Simulation summary

1. defect chalcopyrite mercury gallium sulfide: HSE06@PBE calculated energy gap 2.7 eV [experiment: band gap = 2.84 eV (defect chalcopyrite, 298 K)]
2. TiGaAl2As4 (P-4m2): PBE calculated energy gap 0.0 eV
3. SnS2, sheet, two layers, parallel, S over S: LDA calculated energy gap 1.4 eV
4. 3R-tungsten(IV) selenide: LDA calculated energy gap 0.8 eV [experiment: WSe2 (phase not stated): band gap = 1.2 eV (multilayer, approximate)]
5. TiSnO4 (I-4m2), 1 + 1 superlattice: PBEsol calculated energy gap 2.4 eV
6. WS2 (tungsten disulphide), 2D slab, two layers, turned 180°, S over W: PBE+D3(BJ) calculated energy gap 1.4 eV
7. GeSiO4 (P21): HSEsol calculated energy gap 6.0 eV
8. Cr2S2Se, 2D slab, two layers, turned 180°, S over Cr: LDA calculated energy gap 0.0 eV
9. ZrSiN2O (Cc): r²SCAN0 calculated energy gap 5.7 eV
10. VS2 (vanadium(IV) sulfide), 2D slab, two layers, parallel, S over a hollow: LDA calculated energy gap 0.0 eV
11. InS (indium(II) sulfide), 2D slab, two layers, turned 180°, S over S: r²SCAN+rVV10 calculated energy gap 2.0 eV
12. Mo3Ir (Pm-3n): r2SCAN calculated energy gap 0.0 eV [experiment: band gap = 0 eV (a metal, no gap)]
13. ZrCl4 (P2/c): HSE06@PBE calculated energy gap 5.2 eV
14. Ni2AgCuSn4 (P2/m): PBE calculated energy gap 0.0 eV
15. BaSrZn2N2F2 (P4mm), 1 + 1 superlattice: GW (G0W0 from PBE) calculated energy gap 2.0 eV
16. Ga2TeSe, sheet, two layers, turned 180°, Te over a hollow: PBE calculated energy gap 0.9 eV
17. B2TaNbO8 (I-4m2), 1 + 1 superlattice: rSCAN calculated energy gap 3.4 eV
18. SrCa (P4/mmm), 1 + 1 superlattice: HSE06 calculated energy gap 0.0 eV
19. CeYCu2Zn2P4 (Pc), 2 + 2 superlattice: PBE calculated energy gap 0.0 eV
20. Ba2AgAuBi2 (P-6m2), 1 + 1 superlattice: HSE06 calculated energy gap 0.0 eV
21. Na4SiGeO6 (Cm), 2 + 2 superlattice: PBE+D3 calculated energy gap 3.2 eV
22. rutile titania: LDA calculated energy gap 1.8 eV [experiment: band gap = 3.0 eV (rutile, bulk)]
23. HfFeNi (P-4m2), 2 + 2 superlattice: PBE calculated energy gap 0.0 eV
24. MgCdPbZnTe4 (Cm), 2 + 2 superlattice: HSE06 calculated energy gap 1.9 eV
25. Cs2SnPbCl6 (P4/mmm), 2 + 2 superlattice: PBEsol calculated energy gap 1.0 eV
26. InAlAsP (Pmm2): PBE calculated energy gap 1.1 eV
27. CdZnSeS (P-4m2), 4 + 4 superlattice: HSE06@PBE calculated energy gap 1.8 eV [experiment: Cd0.5Zn0.5S0.5Se0.5 (wurtzite, P63mc): band gap = 2.43 eV (film, 300 K, optical transmission)]
28. WMoSe2Te2 (P3m1): GW (G0W0 from PBE) (remark: doubtful) calculated energy gap 0.9 eV
29. AsSbSe2Te, 2D slab: HSE06@PBE calculated energy gap 1.3 eV
30. Sr2ZrTiO6 (P4/mmm), 2 + 2 superlattice: B3LYP calculated energy gap 3.5 eV
31. LuScPBi (P21/m), 2 + 2 superlattice: PBEsol calculated energy gap 0.0 eV
32. Sn2SiGe (P2/c), 2 + 2 superlattice: SCAN calculated energy gap 0.0 eV